First-principles data

compound, space group, case, measured, functional, remark, result
CaY3Se4, "I4/mmm, No. 139", -, -, r2SCAN+rVV10, -, contrast of the reflectance between polarisations at 633 nm 5 points; redness a* less yellowness b* -43.7
zircon (ZrSiO4), -, "gap: HSE06, wavelength: 589, thickness: 500", -, "r2SCAN with independent particles and HSE06's gap, at 589 nm", -, "refractive index at 589 nm, if that lies below the direct gap 1.91; birefringence at 589 nm, if that lies below the direct gap 0.059"
Y2InSi2, "P4/mbm, No. 127", -, -, optB86b-vdW, -, net moment 0.00 μB per atom
Y4PtZn, "F-43m, No. 216", (110)-oriented surface, -, r2SCAN, -, surface energy 1.18 J/m²
Mg3ZnTe4, "I-42m, No. 121", temperature: 300, -, r2SCAN, -, lattice thermal conductivity in its best direction at 300 K by the Boltzmann equation in r2SCAN 12.12 W/(m K); mean lattice thermal conductivity with one isotope of each element at 300 K by the Boltzmann equation in r2SCAN 12.49 W/(m K); share of the heat-carrying phonons' scattering that is by four-phonon collisions at 300 K by the Boltzmann equation in r2SCAN 17.4 %; free path beyond which half of the heat is carried at 300 K by the Boltzmann equation in r2SCAN 239.7 nm; lattice thermal conductivity along a at 300 K by the Boltzmann equation in r2SCAN 12.12 W/(m K); lattice thermal conductivity along b at 300 K by the Boltzmann equation in r2SCAN 12.12 W/(m K)
VFe, "Fd-3m, No. 227", -, VFe (Pm-3m): shear modulus = 65.6 GPa (ultrasonic pulse-echo), r2SCAN, -, shear modulus 89 GPa; Young's modulus 220 GPa
Hf5Ge3, "P63/mcm, No. 193", -, -, r2SCAN+rVV10, -, ratio of the second-greatest to the greatest of the three principal plasma energies 0.66; share of sunlight that a flat surface absorbs 48 %; transmittance of daylight through a film 10 nm thick 20 %; plasmonic quality −ε1/ε2 at 633 nm 0.00; reflectance at 633 nm 48 %; contrast of the reflectance between polarisations at 633 nm 3 points
CsScO2, "Fd-3m, No. 227", -, -, r2SCAN, -, theoretical least direct gap 3.73 eV
CuHg2AlS4, "I-4, No. 82", -, -, "r2SCAN, at 300 K with vibrations", -, volume at 300 K with vibrations by r2SCAN 22.02 Å³ per atom
HgCdO2, "C2/m, No. 12", -, -, r2SCANh, without LO-TO splitting, top optical phonon 660 cm⁻¹
Ca2FeTaO6, "P21/m, No. 11", (010)-oriented surface, -, r2SCAN, -, surface energy 1.31 J/m²
Ag3Au2Sn, "R32, No. 155", -, -, r2SCAN, -, shear modulus 19 GPa; Young's modulus 55 GPa
Sr14Sn3As12, R3, -, -, r2SCAN, -, lattice thermal conductivity along a at 300 K by the Boltzmann equation in r2SCAN 0.89 W/(m K); lattice thermal conductivity along b at 300 K by the Boltzmann equation in r2SCAN 0.89 W/(m K); lattice thermal conductivity along c at 300 K by the Boltzmann equation in r2SCAN 0.85 W/(m K); free path beyond which half of the heat is carried at 300 K by the Boltzmann equation in r2SCAN 22.8 nm; mean lattice thermal conductivity with one isotope of each element at 300 K by the Boltzmann equation in r2SCAN 0.88 W/(m K); share of the heat-carrying phonons' scattering that is by four-phonon collisions at 300 K by the Boltzmann equation in r2SCAN 6.6 %
ThAsTe, "P4/nmm, No. 129", -, -, r2SCAN, -, density 8.68 g/cm³; energy above competing phases 11 meV/atom; cohesive energy 5.05 eV/atom; states at Fermi level 0.22 per eV per atom
Y2Cu2Ge3, "Cmcm, No. 63", -, -, r2SCAN, -, bulk modulus 100 GPa
V5S8 (pentavanadium octasulfide), "C2/m, No. 12", -, -, r2SCAN+rVV10, -, volume 17.1 Å³ per atom
Zn5TeSe4, "I-4m2, No. 119", -, -, r2SCANh, -, "electronic permittivity 6.37; lowest optical vibration at Γ 49 cm⁻¹; highest vibration at Γ, with the longitudinal shift 243 cm⁻¹"
Ba2Ge2Te5, "Pna21, No. 33", -, -, HSE06, -, energy of formation -1.00 eV per atom
SnGe2O6, "C2/c, No. 15", (310)-oriented surface, -, r2SCAN, perhaps lowered by a distortion, surface energy 0.99 J/m²
BeSiP2, I-42d, -, -, "r2SCAN with the gap of HSE06, with independent particles", -, film's extinction coefficient k at 193 nm 3.18; film's refractive index n at 193 nm 2.22
CaTh4As5, "Immm, No. 71", -, -, r2SCAN, -, energy of formation -1.61 eV per atom
Bi2NiMnO6, C2/c, -, -, "r2SCAN+U, with PBEsol+U's ε∞", -, static permittivity 48.0
Y3IrGa3, C2/m, -, -, "r2SCAN, with independent particles", -, film's extinction coefficient k at 365 nm 2.11; film's refractive index n at 365 nm 2.31
Mg2HgCdS4, "I-42m, No. 121", -, -, r2SCAN+rVV10, -, "mean linear thermal expansion at 300 K in the full quasi-harmonic approximation by r2SCAN 4.0 10⁻⁶/K; share of the positive part of the expansion at 300 K that modes with a negative Grüneisen parameter cancel, by r2SCAN 47 %; mismatch between 17 × 10⁻⁶/K and the mean linear thermal expansion at 300 K by r2SCAN with dispersion forces 13.08 10⁻⁶/K"
AgZn2GaS4, "Pmn21, No. 31", temperature: 300, -, Boltzmann equation in the hybrid HSE06, -, "mean lattice thermal conductivity in HSE06 at 300 K 5.28 W/(m K); lattice thermal conductivity in its worst direction at 300 K by the Boltzmann equation in HSE06 5.21 W/(m K); ratio of the best direction's lattice thermal conductivity to the worst's at 300 K by the Boltzmann equation in HSE06 1.04; mean width of the phonons, as a share of their frequency, at 300 K by the Boltzmann equation in HSE06 1.88 %; share of the lattice thermal conductivity that is tunnelling between modes at 300 K by the Boltzmann equation in HSE06 2.35 %"
Hg3SeS2, "Cc, No. 9", -, -, HSE06, -, volume 27.1 Å³ per atom
Hf3Ga2N, "P4132, No. 213", -, -, r2SCAN, -, shear modulus 86 GPa; Young's modulus 219 GPa
Co2NiGe2, "Pmma, No. 51", -, -, r2SCAN, -, "spin polarisation of the current, negative for the minority spin 4 %; lowest plasma frequency of any direction 2.50 eV; highest plasma frequency of any direction 6.14 eV; resistivity times mean free path 12.7 10⁻¹⁶ Ω m²; resistivity times mean free path, along the best axis 6.1 10⁻¹⁶ Ω m²; resistivity times mean free path, along the worst axis 28.9 10⁻¹⁶ Ω m²"
BeCdGe2As4, "I-4, No. 82", -, -, "HSE06 with spin-orbit coupling where it matters, at 300 K", -, density-of-states mass of the electrons in HSE06 0.36 mₑ
Si2(CN2)N2, "Aea2, No. 41", -, -, HSE06, without LO-TO splitting, top optical phonon 2354 cm⁻¹
MgCdTe2, "I-42d, No. 122", temperature: 300, -, r2SCAN+rVV10, -, lattice thermal conductivity in its best direction at 300 K by the Boltzmann equation in r2SCAN 4.53 W/(m K); mean lattice thermal conductivity with one isotope of each element at 300 K by the Boltzmann equation in r2SCAN 4.60 W/(m K); share of the heat-carrying phonons' scattering that is by four-phonon collisions at 300 K by the Boltzmann equation in r2SCAN 22.1 %; free path beyond which half of the heat is carried at 300 K by the Boltzmann equation in r2SCAN 193.3 nm; lattice thermal conductivity along a at 300 K by the Boltzmann equation in r2SCAN 4.53 W/(m K); lattice thermal conductivity along b at 300 K by the Boltzmann equation in r2SCAN 4.53 W/(m K)
Tl6TeO6, "R-3, No. 148", -, -, r2SCAN+U, -, energy of formation -0.99 eV per atom